Calculated properties

compound & space group & case & experiment & method & remark & result \\
\hline
WZ aluminium arsenide & - & +2.4% uniaxial strain along [0001] & unstrained AlAs (zincblende, F-43m): smallest direct gap 3.14 eV (300 K, transmission) & QSGW & - & computed Eg^dir 3.085 eV \\
LiPSr & P63/mmc & - & - & DD-RSH-CAM & - & computed Eg^dir 2.214 eV; median optical transition energy 4.715 eV \\
Al2PSb & Pmc21 & -1% biaxial strain in the (001) plane & - & DFT-PBEsol & - & computed Eg^dir 0.759 eV \\
Se4SnZn2 & I-4 & - & - & DFT-HSE06 & - & computed Eg^dir 1.796 eV \\
B-V2O5 & C2/c & +1.5% biaxial strain in the (010) plane & unstrained V2O5 (Pmmn): smallest direct gap 2.3 eV (powder, diffuse reflectance) & r²SCAN+D3(BJ)-ATM & - & computed Eg^dir 1.767 eV \\
Ag4STe3Ti & Cm & - & - & mTASK & - & computed Eg^dir 1.708 eV \\
HfZrCo2As2 & P-4m2 & - & - & DFT-r2SCAN & - & computed Eg^dir 1.612 eV \\
HRhS2 & Pmn21 & +2% biaxial strain in the (010) plane, other dimensions held & - & vdW-DF-cx & - & computed Eg^dir 0.445 eV \\
H6IrNaPb & F-43m & - & - & LC-ωPBE & - & computed Eg^dir 7.691 eV; modulus of rigidity (Hill average) 16.90 GPa; Young's modulus E in the Hill approximation 45.28 GPa; elastic stiffness c11 79.40 GPa; elastic stiffness c12 30.92 GPa; elastic stiffness c44 13.23 GPa \\
AgP2 & P21/c & - & - & DFT-r2SCAN & - & computed Eg^dir 0.887 eV \\
MgTe (magnesium telluride) & P4/nmm & - & MgTe (F-43m): band gap 3.6 eV & LAK & - & computed Eg^dir 2.428 eV \\
AgBr2Rb & R-3m & - & - & DFT-HSE06 & - & computed Eg^dir 3.660 eV \\
CaCd2Li2Te4 & C2/m & - & - & evGW0@PBEsol & - & computed Eg^dir 2.415 eV \\
Ge2OSb2 & Cmc21 & - & - & DFT-HSE06 & - & computed Eg^dir 0.684 eV \\
ZnAl2Te4 (zinc aluminum telluride) & P-42m & - & - & DFT-HSE06 & - & computed Eg^dir 2.316 eV \\
ScZnPO & P4/nmm & - & - & r²SCAN0 & - & computed Eg^dir 2.927 eV \\
HgMg3Te4 & P-43m & - & - & DFT-HSE06 & - & computed Eg^dir 1.960 eV \\
BiF6HgLi & P3 & +1% uniaxial strain along [0001] & - & DFT (LDA) & - & computed Eg^dir 3.769 eV \\
ClTeY & P4/nmm & - & - & MS2 & - & computed Eg^dir 0.805 eV \\
HgK2Se4Si & I-42m & +2.4% uniaxial strain along [001] & - & M11 & - & computed Eg^dir 6.906 eV \\
Cu2S3Si & Cmc21 & -2% biaxial strain in the (001) plane & unstrained Cu2S3Si (Cc): band gap 2.56 eV (powder) & TASK & - & computed Eg^dir 2.030 eV \\
GaAl2BAs4 & P3m1 & - & - & WC & doubtful: the gap is so narrow that the bands may be crossed or inverted & computed Eg^dir 0.051 eV \\
Zn4InGaO7 & P63/mmc & +3% uniaxial strain along [1-100], other dimensions held & - & DFT-HSE06 & - & computed Eg^dir 2.664 eV \\
GaInTe2 & R3m & - & - & HSE06+D3(BJ) & - & computed Eg^dir 1.047 eV \\